Simulation summary

Compound, Space group, Case, measured, Method, Remark, Result
TiO2-II, Pbcn, +1.6% uniaxial strain along [001], -, LDA, -, lowest optical phonon at the zone centre (negative if imaginary) 152.1 cm⁻¹
Mg2PBr, R3m, -3% (11-20) biaxial strain, -, GW (G0W0@PBE), -, computed band gap 1.2 eV
Sb4Se3Te3, -, sheet, -, GGA-PBEsol, -, computed smallest direct gap 0.897 eV
FeRu, P4/mmm, +0.5% uniaxial strain along [100], -, GGA-PBE, doubtful, lowest optical phonon at the zone centre (negative if imaginary) 116.3 cm⁻¹
InSc2Y2N5, C2/m, -, -, LDA, -, energy of formation -1.7 eV/atom
CrTa3Se8, -, atomically thin sheet, -, GGA-PBEsol, doubtful, net moment 0.1 μB/atom
HfSiO4, P-4m2, -, HfSiO4 (I41/amd): highest zone-centre phonon 1018 cm⁻¹ (Raman spectroscopy), GGA-PBE, without LO-TO splitting, top optical phonon 747 cm-1
NaRb2SbCl6, Fm-3m, -, -, r²SCAN, -, density 2.901 g/cm³; mean distance to the nearest neighbour 2.866 Å; lattice constant a 10.65 Å; mean distance from the Na site to its 6 nearest neighbours 2.694 Å
B2 CoFe, Pm-3m, -, "saturation moment per atom 2.35 μB (CuZn type, 0 K, ordered state)", r2SCAN+rVV10, -, net moment 2.4 μB/atom
CuAu-ordered Ga2PAs, -, -, -, PET-OMat-S (machine-learned potential), -, lowest optical phonon at the zone centre (negative if imaginary) 83.63 cm⁻¹
titanium diselenide, P42/nmc, external pressure of 2 GPa, TiSe2 (P-3m1) at ambient pressure: volume 21.80 Å³/atom (diffraction), GGA-PBEsol, -, volume 20 Å³/atom
Al2InSb3, Imm2, -, -, r²SCAN, -, shear modulus (Hill average) 28.91 GPa; Young's modulus (Hill average) 73.07 GPa